| Formula | Space group | System | Theory | Remark | Result | measured |
|---|---|---|---|---|---|---|
| 2H-CuAlO2 | - | (11-20)-plane biaxial strain: +2% | DFT-r2SCAN | - | cell volume per atom 10.2 Å3/atom | unstrained CuAlO2 (P63/mmc): volume = 9.99 Å³/atom (diffraction) |
| PtIr2Cu3 | #187 | (0001) in-plane biaxial strain of +2.25%, no out-of-plane cell relaxation | DFT-r2SCAN | without LO-TO splitting | highest Γ-point phonon frequency 219 cm⁻¹ | - |
| BaSrCl2Br2 | P4mm | - | PET-OMAD-S (machine-learned potential) | - | cell volume per atom 32.1 Å3/atom | - |
| Rb3NaAuICl2 | #6 | - | WC | - | calculated band gap Eg 3.06 eV | - |
| NbRuRhAl | P4mm | - | DFT-PBEsol | - | average DOS within approximately ±0.2 eV of the Fermi level 0.638 states/eV per atom; Fermi-surface average of vF 4.138 10⁵ m/s; Voigt–Reuss–Hill shear modulus 92.89 GPa; Hill Young's modulus EH 245.4 GPa; elastic constant C11 336.6 GPa; elastic constant C12 151.9 GPa | - |
| Li3H3P2 | #6 | - | DFT-PBEsol | - | calculated band gap Eg 1.64 eV | - |
| ZrTi3S8 | #166 | pressure: 3 GPa | HISS | - | cell volume per atom 19.6 Å3/atom | - |
| InMnGaF6 | #149 | - | evGW0@r²SCAN | - | calculated band gap Eg 6.79 eV | - |